Calculated properties

## orthorhombic Bi2CoAlO6 in Pmm2, #25
SCAN results
remark: not the ground state
magnetization M: 0.40 Bohr magnetons per atom

## tetragonal RbK2Mn2F7 in I4/mmm, #139, biaxially strained by +1% in the (001) plane
r²SCAN results
remark: not the ground state
frequency of the lowest Γ-point optical mode (negative values denote imaginary frequencies): 60.81 1/cm

## Sc2InGaSe6 in P-6m2
GGA-PBE results
remark: doubtful: it includes the strain energy of another functional's geometry
formation energy from the elements: -0.91 eV per atom

## diamond cubic Si in Fd-3m
Tersoff (force field) results
mean atomic volume: 20.0 Å^3/atom
experiment: volume = 20.02 Å³/atom (diffraction)

## tetragonal MgCo4O5 in I-4, #82
MACE-MPA-0 (machine-learned potential) results
mean atomic volume: 12.2 Å^3/atom

## trigonal HfTiS4 in P-3m1, #164, biaxially strained by -1% in the (0001) plane
rev-vdW-DF2 results
calculated Eg: 0.18 eV

## rhombohedral Ge3SiO8 in R-3, #148, biaxially strained by +2.4% in the (0001) plane
GGA-PBE results
hole eff. mass (directional harmonic avg.): 0.607 mₑ

## rhombohedral aluminum hydride in R-3c, #167, uniaxial strain ∥ [0001]: +2%, transverse dimensions constant
GGA-PBE results
frequency of the lowest Γ-point optical mode (negative values denote imaginary frequencies): 306.3 1/cm

## PbFCl-type bismuth oxybromide, uniaxial strain ∥ [100]: -0.75%
HSE03 results
calculated Eg: 2.85 eV
experiment: unstrained BiOBr (P4/nmm): band gap = 2.75 eV (indirect)

## tetragonal HgBa2CoO4 in P4/mmm, #123, uniaxial strain ∥ [100]: -0.75%
GGA-PBEsol results
DOS within ~0.2 eV of EF: 0.361 states/eV per atom
near-EF spin polarization: -51.08 %
maximum local spin moment: 1.579 μ_B
total energy per atom referenced to zero strain: 0.339 meV/atom
uniaxial stress (+ tensile, − compressive): -0.850 GPa

## 39R-silicon carbide, uniaxial strain ∥ [0001]: +2.25%
GGA-PBEsol results
hole eff. mass (directional harmonic avg.): 0.706 mₑ
total energy per atom referenced to zero strain: 8.443 meV/atom
uniaxial stress (+ tensile, − compressive): 11.54 GPa
experiment: unstrained SiC (α, hexagonal, P63mc): hole mass = 1 m_e

## antimony telluride, 2D form, -1% in-plane biaxial strain
GGA-PBE results
E_vac − E_CBM: 4.17 eV

## PtMnSb in I-4m2
PBE+SOC results
remark: not the ground state
magnetization M: 0.00 Bohr magnetons per atom
experiment: PtMnSb (C1b, F-43m): saturation moment per atom = 1.38 μB

## monoclinic IrCoAl2 in P2_1, #4
GGA-PBEsol results
formation energy from the elements: -0.62 eV per atom

## trigonal Ba2SrZr2SnO9 in P3m1, #156, biaxially strained by +1% in the (0001) plane
MACE-MPA-0 (machine-learned potential) results
total energy per atom referenced to zero strain: 2.494 meV/atom
mean in-plane stress σ∥ (positive = tensile): 2.654 GPa

## hexagonal AlB5N6 in P-6m2, #187
rVV10 results
formation energy from the elements: -0.82 eV per atom